r²SCAN run on rhombohedral KCd6As4 in R-3m finished: heat of formation = -0.24 eV/atom
r2SCAN+rVV10 run on monoclinic Zn2SeCl2 in C2 finished: heat of formation = -1.17 eV/atom
r²SCAN run on Sr2Rh5B4 in Fmmm finished: heat of formation = -0.64 eV/atom
r²SCAN run on tetragonal AgInS2 finished: heat of formation = -0.58 eV/atom
r²SCAN run on hexagonal RaCO3 in P6_3mc finished: heat of formation = -2.37 eV/atom
r2SCAN+rVV10 run on rhombohedral Cs2K2BeP2 in R-3m finished: heat of formation = -0.50 eV/atom
GGA-PBEsol run on cubic Cs3NbO4 in I-43m finished: heat of formation = -2.13 eV/atom
r2SCAN+rVV10 run on tetragonal ZnBeTe2 in I-42d finished: heat of formation = -0.49 eV/atom
r²SCAN run on cubic Cs2GeF6 in Fm-3m finished: heat of formation = -3.02 eV/atom
r²SCAN run on tetragonal Ac2PtTl4In4 in P4/mmm finished: heat of formation = -0.47 eV/atom
r²SCAN run on hexagonal NaBi2Cl3 in P6/mmm finished: heat of formation = -0.97 eV/atom
r²SCAN run on monoclinic KSn2As2 in C2/m finished: heat of formation = -0.36 eV/atom
r2SCAN+rVV10 run on enargite Cu3AsS4 finished: heat of formation = -0.28 eV/atom; vs experimental value: formation enthalpy = -172.2 kJ/mol (powder, 298 K, EMF)
r²SCAN run on tetragonal AuO2 in P4_2/mnm finished: heat of formation = 0.11 eV/atom
r2SCAN+rVV10 run on orthorhombic ordered BiBr0.5Cl3.5 in Imm2 finished: heat of formation = -0.94 eV/atom
r²SCAN run on trigonal Ra2BaF6 in P-3m1 finished: heat of formation = -4.11 eV/atom
r2SCAN+rVV10 run on tetragonal NaTl3Se4 in I422 finished: heat of formation = -0.52 eV/atom
r²SCAN run on hexagonal LiYRuRh3 in P6_3mc finished: heat of formation = -0.36 eV/atom
r²SCAN run on Cr6IrSi in Pm-3, no spin finished: heat of formation = -0.02 eV/atom
r2SCAN+rVV10 run on monoclinic Cs2Be2O3 in P2_1/c finished: heat of formation = -2.29 eV/atom
r2SCAN+rVV10 run on orthorhombic Cs3VSe4 in Pnma finished: heat of formation = -1.33 eV/atom
r2SCAN+rVV10 run on tetragonal MnNbO4 in I4_1md finished: heat of formation = -2.60 eV/atom
r²SCAN run on tetragonal YGeB in I4_1md finished: heat of formation = -0.54 eV/atom
r²SCAN run on MgTe in F-43m finished: heat of formation = -1.06 eV/atom; vs experimental value: MgTe (wurtzite (B4), P63mc): formation enthalpy = -208 kJ/mol, or -1.08 eV/atom (298 K)
r²SCAN run on orthorhombic Ca4In2N in Cmmm finished: heat of formation = -0.80 eV/atom
r2SCAN+D4 run on trigonal LuZnGaC2 in P3m1 finished: heat of formation = -0.09 eV/atom
r2SCAN+rVV10 run on cubic La6ThIn in Fm-3m finished: heat of formation = -0.14 eV/atom
rev-vdW-DF2 run on rhombohedral Zr2AsTe2 in R-3m finished: heat of formation = -1.04 eV/atom
GGA-PBEsol run on tetragonal CsFe2As2 in I4/mmm finished: heat of formation = -0.30 eV/atom
r2SCAN+rVV10 run on α′-Ga2S3 in Cc finished: heat of formation = -0.82 eV/atom; vs experimental value: formation enthalpy = -122.8 kcal/mol, or -1.065 eV/atom (298 K)
r2SCAN+D4 run on HfSeS2 in P21/m finished: heat of formation = -1.34 eV/atom
r²SCAN run on TlSe-type In0.5Ga0.5Te finished: heat of formation = -0.36 eV/atom